compound  space group  experiment  theory  average volume per atom [Å³ per atom]
monoclinic CMoW  P2_1/c, monoclinic  -  PET-MAD-S 1.6 (machine-learned potential)  12.4
C  Ia-3  C (Fd-3m): volume = 5.67 Å³/atom (293 K, diffraction)  r²SCAN  5.6
Ge6SiC  P3m1  -  PBEsol  19.7
periclase (magnesia)  -  volume = 9.44 Å³/atom (diffraction)  PBEsol  9.4